Computed values

Compound & Space group & Case & observed & Functional & Remark & Result \\
\hline
InAl2P2As & P3m1 & - & - & GW (G0W0 from PBE) & - & calculated band gap 1.9 eV \\
orthorhombic Co3Cu2 & Immm & -0.8% uniaxial deformation along [100] & - & MEAM (force field) & - & volume 12 Å³/atom \\
hexagonal Pd2Ga & P-62m & - & - & rSCAN & - & density of states within about 0.2 eV of the Fermi level 0.438 states/eV per atom \\
tetragonal GeSiO4 & I-4 & (110)-plane biaxial strain: -1.2% & - & DFT-PBEsol & doubtful & hole mass (harmonic mean over directions) 4.218 m_e \\
orthorhombic PbCaTi2O6 & Cmcm & - & - & DFT-PBE & - & calculated band gap 1.3 eV \\
tetragonal Ni2AuSn & P4/mmm & ε_biax = +3.6% in the (001) plane, all other strains zero & - & DFT (LDA) & - & density of states within about 0.2 eV of the Fermi level 0.558 states/eV per atom; mean Fermi velocity 3.937 10⁵ m/s; energy relative to the unstrained cell 39.25 meV/atom; mean in-plane stress, positive in tension 11.49 GPa \\
rhombohedral Mg2SnSiO6 & R3 & -3% uniaxial deformation along [0001] & - & MACE-MPA-0 (machine-learned potential) & - & volume 10 Å³/atom \\
lead(II) selenide & - & nanosheet, uniaxial strain ε_yy = -0.5%, y in-plane and ⊥ shortest lattice vector & - & DFT (r2SCAN) & - & ionization potential 4.6 eV \\
NiPt & P2 & - & Ni0.5Pt0.5 (alloy, Fm-3m): ordered moment = 0.28 μB (for Ni, magnetic diffuse neutron scattering) & DFT-PBE & - & density of states within about 0.2 eV of the Fermi level 1.563 states/eV per atom; spin polarisation near the Fermi level -58.17 %; largest spin moment on one atom 0.810 μB \\
trigonal Al4TeSeS2 & P3m1 & keeping the Ga4TeSeS2 lattice & - & GW (G0W0 from PBE) & - & calculated band gap 1.4 eV \\
orthorhombic AlB4N5 & Fmm2 & - & - & PBE+D3(BJ) & - & hole mass (harmonic mean over directions) 1.278 m_e \\
WC-type vanadium mononitride & - & - & - & DFT-PBE & doubtful & density of states within about 0.2 eV of the Fermi level 0.148 states/eV per atom \\
PtNiSi2 & Pmc21 & +2.4% biaxial strain in the (010) plane, other dimensions held & - & DFT-PBE & - & mean distance to the nearest neighbour 2.381 Å; shortest distance from Ni to its first shell of neighbours 2.361 Å; longest distance from Ni to its first shell of neighbours 2.918 Å \\
Sc2MgO4 & R3m & at 2.5 GPa & - & DFT-PBEsol & - & volume 12 Å³/atom \\
tetragonal YAg2 & I4/mmm & - & - & DFT-PBEsol & - & volume 20 Å³/atom \\
B1 table salt & - & - & band gap = 8.5 eV (rock-salt, approximate) & DFT (r2SCAN) & - & calculated band gap 6.0 eV \\
trigonal CdZnS2 & P3m1 & - & - & DFT-PBEsol & - & calculated smallest direct gap 1.315 eV \\
rhombohedral NiFe & R-3m & +1% uniaxial deformation along [0001] & unstrained NiFe (P4/mmm): volume = 11.49 Å³/atom (diffraction) & MACE-MPA-0 (machine-learned potential) & - & volume 11 Å³/atom \\
monoclinic Ga6AlAs6Sb & Cm & (001)-plane biaxial strain: +0.8% & - & GFN1-xTB (tight binding) & - & energy relative to the unstrained cell 0.900 meV/atom; mean in-plane stress, positive in tension 0.733 GPa \\
cassiterite (stannic oxide) & - & -3% uniaxial deformation along [001] & unstrained SnO2 (P42/mnm): volume = 11.92 Å³/atom (diffraction) & rigid-ion Morse (force field) & - & volume 12 Å³/atom \\
BaSn3O4 & - & nanosheet & - & SCAN & doubtful: it includes the strain energy of another functional's geometry & formation energy -1.6 eV/atom \\
3R-silver indium oxide & - & - & smallest direct gap = 3.0 eV (3-layer polytype, powder, diffuse reflectance) & HSE06@PBE & - & calculated smallest direct gap 2.527 eV \\
Mg4CuO5 & I4/m & - & - & DFT (r2SCAN) & doubtful & spin polarisation near the Fermi level -100 % \\
NbTa & Cmmm & on the lattice of NbW & - & PET-MAD-S 1.6 (machine-learned potential) & - & bulk modulus 144 GPa \\